Calculated properties

NaScS2 (R-3m), +3% uniaxial strain along [11-20] by hybrid DFT (HSE06) => calculated smallest valence-to-conduction band gap at the same k-point 3.468 eV
SrB2PtO6 (No. 148), -2.4% biaxial strain in the (0001) plane by hybrid DFT (HSE06) => calculated smallest valence-to-conduction band gap at the same k-point 4.441 eV, hole effective mass (harmonic mean over directions) 2.236 m0, energy relative to the unstrained structure 10.62 meV/atom, mean in-plane normal stress in the tension-positive convention -5.939 GPa
BiYO2Se (No. 63), -1.2% biaxial strain in the (100) plane by M06-SX => calculated smallest valence-to-conduction band gap at the same k-point 3.191 eV
CH3N3O2Se (No. 2), at 8 GPa by r²SCAN+D4 => calculated smallest valence-to-conduction band gap at the same k-point 3.889 eV
Cd5S3Se2 (Immm), +0.75% shear strain between [001] and [100] by hybrid DFT (HSE06) => calculated smallest valence-to-conduction band gap at the same k-point 0.902 eV, energy relative to the unstrained structure 0.144 meV/atom, shearing stress (τ) 0.286 GPa
PSiF7 (No. 2) by GW (G₀W₀@PBEsol) => calculated smallest valence-to-conduction band gap at the same k-point 7.264 eV
BaSrNb4O12 (P2/m), -1.2% biaxial strain in the (100) plane by DFT-LDA => calculated smallest valence-to-conduction band gap at the same k-point 3.107 eV [experiment: unstrained Ba0.5Sr0.5Nb2O6 (alloy, P4bm): smallest direct gap 4.4 eV (photoelectrolysis quantum efficiency)]
AlInZn4O7 (No. 194), -2.4% uniaxial strain along [1-100] by DFT (r2SCAN) => calculated smallest valence-to-conduction band gap at the same k-point 1.712 eV
C14H14N4O4 (No. 2), -1.5% biaxial strain in the (001) plane by PBEsol+D3(BJ) => calculated smallest valence-to-conduction band gap at the same k-point 1.551 eV
Se2S (P21), at 8 GPa by GLLB-SC => calculated smallest valence-to-conduction band gap at the same k-point 2.070 eV
VGaBa2O6 (No. 225) by hybrid DFT (HSE06) => calculated smallest valence-to-conduction band gap at the same k-point 2.996 eV
HgAgRbSe2 (No. 119) by DFT (r2SCAN) => calculated smallest valence-to-conduction band gap at the same k-point 0.478 eV
AlGaP2Te4Se4 (P1) by rev-vdW-DF2 => calculated smallest valence-to-conduction band gap at the same k-point 0.757 eV
Zn3BeS2Se2 (No. 160) by hybrid DFT (HSE06) => calculated smallest valence-to-conduction band gap at the same k-point 3.052 eV
Cd7MgS4Se4 (No. 156) by DFT (r2SCAN) => calculated smallest valence-to-conduction band gap at the same k-point 1.238 eV
MgZrO3 (magnesium zirconate) (No. 167) by r²SCANh => calculated smallest valence-to-conduction band gap at the same k-point 5.639 eV
Zr2Hf2PtSe10 (P3m1) by hybrid DFT (HSE06) => calculated smallest valence-to-conduction band gap at the same k-point 1.499 eV
Sr3Sb2O8 (No. 166), -2% biaxial strain in the (0001) plane by GW (G₀W₀@r²SCAN) => calculated smallest valence-to-conduction band gap at the same k-point 5.092 eV
BaSrPb (P4/nmm) by GW (G₀W₀@r²SCAN) => calculated smallest valence-to-conduction band gap at the same k-point 0.557 eV
Lu6TeO12 (No. 148) by hybrid DFT (HSE06) => calculated smallest valence-to-conduction band gap at the same k-point 4.576 eV
Hg2CdS2Se (No. 36) by hybrid DFT (HSE06) => calculated smallest valence-to-conduction band gap at the same k-point 0.812 eV
double perovskite Ba2MgWO6 (Fm-3m) by DFT (PBEsol) => calculated smallest valence-to-conduction band gap at the same k-point 2.923 eV
Ti2SnBaO6 (No. 8) by LDA+U => calculated smallest valence-to-conduction band gap at the same k-point 2.322 eV
Bi6O8S (No. 148) by hybrid DFT (HSE06) => calculated smallest valence-to-conduction band gap at the same k-point 2.997 eV
BiAs2SbSe2Te4 (No. 6) by hybrid DFT (HSE06) => calculated smallest valence-to-conduction band gap at the same k-point 0.595 eV
ordered TiS0.5Se1.5 (No. 25) by hybrid DFT (HSE06) (remark: doubtful) => calculated smallest valence-to-conduction band gap at the same k-point 0.287 eV
Cu4HfZrSe6 (Pm), +1.6% uniaxial strain along [010] by HSE06+D3(BJ) => calculated smallest valence-to-conduction band gap at the same k-point 1.271 eV
C6H16O4P2 (P-1) by B1WC => calculated smallest valence-to-conduction band gap at the same k-point 5.539 eV
MgHf2O5 (Cmcm) by hybrid DFT (HSE06) => calculated smallest valence-to-conduction band gap at the same k-point 6.560 eV, median optical transition energy 11.23 eV
BaZnO2 (barium zincate) (No. 152), +1% uniaxial strain along [0001] by r²SCANh => calculated smallest valence-to-conduction band gap at the same k-point 3.677 eV
beta-acetonitrile (MeCN) (No. 36), at 6 GPa by GW (G₀W₀@HSE06) => calculated smallest valence-to-conduction band gap at the same k-point 10.05 eV
HfSe2 (hafnium diselenide) (No. 166) by r²SCAN+rVV10 => calculated smallest valence-to-conduction band gap at the same k-point 1.755 eV [experiment: HfSe2 (1T, P-3m1): smallest direct gap 2.02 eV (reflectivity)]